In the lab, InSb (F-43m) shows a density of 5774 kg/m³ (zincblende, 300 K) and a cohesive energy of 523 kJ/mol (enthalpy of atomization). r²SCAN+rVV10 gives indium antimonide-I a density of 5.67 g/cm³, an energy above competing phases of -183 meV/atom and a cohesive energy of 2.92 eV/atom. r²SCAN+rVV10 gives K2NiF4-type Rb2MgF4 in #139 a density of 4.06 g/cm³, an energy above competing phases of -8 meV/atom and a cohesive energy of 4.42 eV/atom. PBE predicts that rhombohedral ordered CdHf0.5Ti0.5O3 in #146 has a volume of 12.9 Å³ per atom. r2SCAN predicts that KCaBi in Pnma has a density of 4.20 g/cm³ and a cohesive energy of 2.62 eV/atom. r²SCAN+rVV10 predicts that Cs2RbMnCl6 in C2/m (remark: the magnetic order is undecided) has a net moment of 0.40 μB per atom. PBE gives orthorhombic CuAuF7 in #74 a largest atomic moment of 0.64 μB, a magnetisation of 0.00 T and a lead of parallel spins over the best other order of -18 meV per magnetic atom. Experiment gives SnSe (Pnma) a formation enthalpy of -88.7 kJ/mol (298.15 K). rev-vdW-DF2 predicts that hexagonal tin selenide in #186 has an energy of formation of -0.40 eV per atom. Experiment gives Ag3AuTe2 (I4132) a volume of 23.30 Å³/atom (diffraction). r²SCAN+rVV10 gives monoclinic Ag3AuTe2 in #7 a volume of 24.2 Å³ per atom. r2SCAN gives tetragonal Sr2GaOsO6 in #87 a volume of 12.0 Å³ per atom. r2SCAN gives rhombohedral Ti6InPb in #166 an energy of formation of -0.09 eV per atom. r²SCAN+rVV10 predicts that Mn2Fe6O11 in P1 has a largest atomic moment of 3.71 μB, a magnetisation of 0.00 T and a lead of parallel spins over the best other order of -248 meV per magnetic atom. r²SCAN+U predicts that RbBaNiO3 in P21/m has a density of 4.86 g/cm³ and an energy above competing phases of 34 meV/atom. HSE06 predicts that trigonal Cs2ThTeO6 in #164 has a computed least direct gap of 3.73 eV. r²SCAN+D3 predicts that rhombohedral zirconium nitride chloride in #166 has a density of 4.51 g/cm³ and an energy above competing phases of -189 meV/atom. As measured, Na2SO4 (orthorhombic, Fddd) has a formation enthalpy of -1387.1 kJ/mol (298 K). HSE06 predicts that tetragonal sodium sulfate in #121 has an energy of formation of -1.87 eV per atom. HSE06 gives trigonal LiPdRuF6 in #149 a computed least direct gap of 2.48 eV. r2SCAN predicts that hexagonal Ca3Pt11B4 in #191 (treated as non-magnetic) has a density of 13.76 g/cm³, a cohesive energy of 5.90 eV/atom and a states at Fermi level of 0.28 per eV per atom. r²SCAN+rVV10 predicts that cubic Na3TlBr4 in #221 has a share of Tl s in the valence edge of 44 %. PBE gives chalcopyrite lithium aluminum telluride a net moment of 0.00 μB per atom. r²SCAN+rVV10 predicts that RbK3Ni2C4 in P-3m1 has a volume of 22.5 Å³ per atom. r²SCAN+U predicts that rhombohedral BaCo2(PO4)2 in #148 has an energy of formation of -2.46 eV per atom. r²SCAN+rVV10 gives orthorhombic Cs2Se5 in #19 (treated as non-magnetic) a volume of 35.8 Å³ per atom. HSEsol gives trigonal LiCd2AlS4 in #164 a computed band gap of 2.45 eV. G₀W₀@r²SCAN predicts that rhombohedral Rb3CuC4 in #166 (start: r²SCAN) has a least direct gap by G0W0 from r2SCAN of 4.72 eV and an excess of the least direct gap over the band gap by G0W0 from r2SCAN of 0.03 eV.